DFT results

Compound; Space group; Case; Theory; Remark; Result; measured
Mo₃SnS₇Te; P3m1; uniaxial [11̄00] strain of +1%, laterally clamped; r²SCAN+D3(BJ); -; lowest optical phonon at the zone centre (negative if imaginary) 15.27 cm⁻¹; -
SrNiBr₆; R3̄m; in the unit cell of RaNiBr₆; HSE; doubtful; calculated band gap 0.65 eV; -
GaAl₄PSb₄; R3m; biaxially strained by +3% in the (0001) plane; r²SCAN; -; strain normal to the (0001) plane -1.401 %; -
Ga₂Al₅As₄Sb₃; R3m; -; MACE-MPA-0 (machine-learned potential); -; "elastic constant C44 24.49 GPa; Poisson's ratio (Hill average) 0.302; Vickers hardness (empirical estimate) 4.202 GPa; longitudinal speed of sound in a polycrystal 4.785 km/s; transverse speed of sound in a polycrystal 2.547 km/s; elastic Debye temperature 286.1 K"; -
wurtzite InAs; P63mc; -; PET-OMat-S (machine-learned potential); -; volume 29.7 Å³/atom; InAs (F-43m): volume 27.79 Å³/atom (diffraction)
FeI₄; Cmmm; -; r²SCAN+rVV10; doubtful: it relaxed to a cell whose proportions differ from the given one's by over 8%; "density of states within about 0.4 eV of the Fermi level 0.895 states/eV per atom; highest zone-centre vibration of the computed cell 173.3 cm⁻¹; largest spin moment on one atom 3.659 μB"; -
SeOF2; P21/m; at 3 GPa; HSE06+D3; -; "longest distance from F to its first shell of neighbours 1.757 Å; change in volume -17.23 %"; -
Nb₃W₂Mo₄; P3̄m1; -; HSE; -; calculated band gap 0.00 eV; -
Ag₂Se; P3̄m1; -; HSE03; -; lowest optical phonon at the zone centre (negative if imaginary) 40.09 cm⁻¹; -
NbRh₃; Pm3̄m; -; GGA-PBEsol; -; volume 14.2 Å³/atom; volume 14.34 Å³/atom (diffraction)
Zr₄AgGa; I422; ε_[100] = -1.6%, uniaxial; GGA-PBEsol; -; "density of states within about 0.2 eV of the Fermi level 1.111 states/eV per atom; energy relative to the unstrained cell 1.631 meV/atom; uniaxial stress, positive in tension -1.460 GPa"; -
YCu₂Ga₂; I4/mmm; -; MACE-MPA-0 (machine-learned potential); -; volume 17.4 Å³/atom; -
TaWRu₄Pt₂; C2/m; -; r²SCAN+SOC; -; volume 14.6 Å³/atom; -
TlCdSbCl6; P312; -; GGA-PBEsol; -; electron effective mass 1.15 m_e; -
SrZnAsH; P3m1; -; GGA-PBEsol; -; volume 17.9 Å³/atom; -
TaMo₅; Cmmm; biaxially strained by -1% in the (001) plane; r²SCAN; without LO-TO splitting; highest zone-center phonon 281 cm-1; -
InGaAl₂Sb₂As₂; Cm; -; GGA-PBEsol; -; volume 26.9 Å³/atom; -
Mg2SiO4; Fddd; -; r²SCAN; -; volume 10.4 Å³/atom; Mg2SiO4 (Pnma): volume 10.37 Å³/atom (diffraction)
Ti₂W₂C₃; I4/mmm; -; GGA-PBEsol; -; resistivity at 300 K 33.8 μΩ cm; -
Ca₂Mg₂AsS₂Cl; Imm2; -; r²SCAN; -; "density 2.882 g/cm³; mean distance to the nearest neighbour 2.671 Å; lattice constant a 5.479 Å; lattice constant b 5.689 Å; lattice constant c 11.21 Å; mean distance from the S site to its 6 nearest neighbours 2.799 Å"; -
In4GaAlAs6; P3m1; -; GGA-PBEsol; -; formation energy -0.22 eV/atom; -
Mo₂InSn₃; Fmm2; -; r²SCAN; without LO-TO splitting; highest zone-center phonon 220 cm-1; -
V₄NiGaC₂; P6̄m2; -; MACE-MPA-0 (machine-learned potential); -; bulk modulus 171 GPa; -
FrYSe₂; R3̄m; uniaxial [112̄0] strain of +1.6%, laterally clamped; r²SCAN; -; "energy relative to the unstrained cell 1.799 meV/atom; uniaxial stress, positive in tension 1.061 GPa"; -